Y2CuGe (Amm2)
functional: PET-OMAD-S (machine-learned potential)
volume: 21.8 Å^3/atom

tetragonal intermetallic Zr4TiAg (P4/mmm)
functional: r²SCAN
volume: 21.2 Å^3/atom

cubic manganese aluminum telluride MnAlTe (F-43m)
functional: MACE-MPA-0 (machine-learned potential)
remark: not the ground state
volume: 22.6 Å^3/atom

WCu4 (C2/m)
functional: MACE-MPA-0 (machine-learned potential)
remark: doubtful
volume: 13.1 Å^3/atom

tetragonal ordered Mg0.25Cd0.25Hg0.5Se (I-42m), uniaxial strain ε = +0.8% along [100]
functional: PET-OMAD-S+D3(BJ) (machine-learned potential)
volume: 27.0 Å^3/atom

orthorhombic Ca2RuIrGaSi (Pmm2)
functional: HSE06
volume: 20.8 Å^3/atom

rhombohedral CdAt2 (R-3m)
functional: PET-MAD-S 1.6+D3(BJ) (machine-learned potential)
volume: 37.5 Å^3/atom

tetragonal strontium calcium ruthenium selenide Sr2CaRuSe6 (I4/m)
functional: SevenNet-0 (machine-learned potential)
volume: 26.4 Å^3/atom

rhombohedral intermetallic SrPtCuZn (R3m), uniaxial strain ε = +2.4% along [1-100]
functional: PBEsol
volume: 21.1 Å^3/atom

hexagonal titanium monoselenide (P63/mmc), uniaxial strain ε = -1% along [0001]
functional: HSE06
volume: 16.6 Å^3/atom
measured: unstrained TiSe (P63/mmc): volume 17.06 Å³/atom (diffraction)

Ge3Si (P-4m2), +1.5% uniaxial strain along [001]
functional: PET-OMAD-S (machine-learned potential)
volume: 22.1 Å^3/atom

HfPdGeSi (Pmn21)
functional: r²SCAN
volume: 17.3 Å^3/atom